La₄O₄TeS in Cmmm, (100) biaxial strain, ε = -0.8%
functional: r2SCAN
atomic volume: 21.0 Å^3/atom

InTl₃La₆ in Pmm2
functional: HISS
remark: doubtful: it relaxed to a cell whose proportions differ from the given one's by over 8%
calculated VBM–CBM gap: 0.00 eV

BaTe in R3m
functional: PET-OMat-S (machine-learned potential)
atomic volume: 44.8 Å^3/atom
observed: BaTe (Fm-3m): volume 42.62 Å³/atom (diffraction)

Cs₂P₂S₅O in Imm2
functional: MACE-MPA-0+D3(BJ) (machine-learned potential)
Voigt–Reuss–Hill shear modulus: 5.41 GPa
Young's modulus (Voigt–Reuss–Hill average): 14.08 GPa
highest Γ-point phonon frequency of the simulation cell: 748.5 1/cm
energy relative to the composition-weighted average of CsPS₃ and CsPO₃ in their Immm forms: 17.68 meV atom⁻¹
Poisson's ratio ν_H in the Hill approximation: 0.302
longitudinal wave velocity of the polycrystalline aggregate: 2.584 km/s

CaB₂TiO₆ in R-3c, with the lattice vectors of CaB₂HfO₆
functional: HISS+SOC
lowest q = 0 optical phonon frequency ν_opt (minus sign if imaginary): 51.00 1/cm

GaScCu₂Se₄ in I-42m
functional: N12
electron effective mass: 0.80 m_0

ordered ZnAl₀.₅Ga₁.₅O₄ in R-3m
functional: PBEsol
electron effective mass: 0.26 m_0

CaNaK₂F₆ in Fm-3m, pressurized to 6 GPa
functional: HSE06
calculated VBM–CBM gap: 0.00 eV

V₃HfS₃Se₅ in P3m1
functional: HLE17
remark: doubtful
net spin moment: 0.09 μB per atom

TaSbO5 in P4/n
functional: r2SCAN
atomic volume: 13.4 Å^3/atom

MgLaCu2Ge2 in P-3m1
functional: SevenNet-l3i5 (machine-learned potential)
bulk modulus: 80 GPa

Ge3Si6C in Cm
functional: GFN1-xTB (tight binding)
atomic volume: 20.5 Å^3/atom

Sn₃Se₄Te₂ in P-3m1
functional: LDA (VWN)
density of states within about 0.2 eV of the Fermi energy: 0.257 states/eV per atom

Zr5TiSn2 in I4/mmm, +1.5% shear strain between [001] and [110]
functional: r2SCAN
lowest q = 0 optical phonon frequency ν_opt (minus sign if imaginary): 43.09 1/cm

Sc2InAl2N5 in C2/m
functional: r2SCAN
lowest q = 0 optical phonon frequency ν_opt (minus sign if imaginary): 132.7 1/cm
lattice thermal conductivity at 300 K, averaged over x, y and z: 6.175 W m⁻¹ K⁻¹
isotopically pure lattice thermal conductivity κ_pure at 300 K, averaged over x, y and z: 6.176 W m⁻¹ K⁻¹

ordered BaSe₀.₂₅Te₀.₇₅ in Cmmm, (001) biaxial strain, ε = +0.8%
functional: r2SCAN
lowest q = 0 optical phonon frequency ν_opt (minus sign if imaginary): 44.74 1/cm
mean high-frequency relative permittivity: 5.168
n_∞ (orientational average): 2.273

CIN in R3m
functional: LDA
calculated smallest direct gap: 4.084 eV

TiHf₂Te₆ in P-3m1, (0001) biaxial strain, ε = -1%
functional: HSE12s+SOC
density of states within about 0.2 eV of the Fermi energy: 0.229 states/eV per atom

Cu₂Cd₂Ca₃As₄ in P-3m1, (11-20) biaxial strain, ε = -0.75%
functional: PBEsol
atomic volume: 20.8 Å^3/atom

CuCs₅SbAs in R3m
functional: PBEsol
remark: doubtful
mean high-frequency relative permittivity: 7.663
n_∞ (orientational average): 2.768

Ga₄BAs₄Sb in R3m
functional: SevenNet-0 (machine-learned potential)
stiffness matrix element C44: 18.52 GPa
Poisson's ratio ν_H in the Hill approximation: 0.330
theoretical Vickers hardness (H_v, empirical model): 3.405 GPa
longitudinal wave velocity of the polycrystalline aggregate: 4.112 km/s
v_t (polycrystal): 2.071 km/s
Debye temperature from elastic wave velocities: 245.1 K

YLiOSe in R3m
functional: r²SCAN+D3(BJ)
lowest q = 0 optical phonon frequency ν_opt (minus sign if imaginary): 125.2 1/cm
mean high-frequency relative permittivity: 5.011
n_∞ (orientational average): 2.239
optical anisotropy Δn (n_e − n_o): -0.137

ZnCd₂SSe₂ in P3m1
functional: Stillinger-Weber (force field)
lowest q = 0 optical phonon frequency ν_opt (minus sign if imaginary): 67.28 1/cm

Pb2HgSn3Se6 in C2/m
functional: MN15-L
remark: doubtful: the gap is so narrow that the bands may be inverted
hole effective mass (harmonic mean over directions): 0.373 m_0